Simulation summary

Formula, Space group, Case, Functional, Remark, Result, experimental value
BaHfCCl, R3m, -, DFT-PBEsol, -, cell volume per atom 19.8 A^3/atom, -
cubic AsBa₂CrO₆, Fm-3m, -, PBE+U, -, "theoretical k-mesh bandgap (can be wider than the actual bandgap, values under 0.1 eV given as 0) 0.75 eV", -
tetragonal Cr₄NiP, P4/mcc, -, DFT-PBE, -, cell volume per atom 11.5 A^3/atom, -
hexagonal-diamond Ge, -, +2.4% equibiaxial strain in (0001), rev-vdW-DF2, without LO-TO splitting, highest optical phonon frequency at Γ 275 cm^-1, "unstrained Ge (4-layer polytype, P63/mmc): highest zone-centre phonon = 299 cm⁻¹ (powder, Raman)"
orthorhombic Ge₂O₅Zn, Cmcm, -, SevenNet-l3i5 (machine-learned potential), without LO-TO splitting, highest optical phonon frequency at Γ 802 cm^-1, -
In4GaP5, I-4m2, -, DFT-PBE, -, lowest optical-branch frequency at the BZ center (negative for an imaginary mode) 53.56 cm^-1, -
rhombohedral C₂SiZr, R3m, under 7.5 GPa pressure, MACE-MPA-0+D3(BJ) (machine-learned potential), -, cell volume per atom 12.5 A^3/atom, -
anatase-type O₂Zr, -, -1% equibiaxial strain in (001), DFT-r2SCAN, -, strain energy 2.341 meV atom⁻¹; mean in-plane stress σ_∥ (positive = tensile) -2.620 GPa, -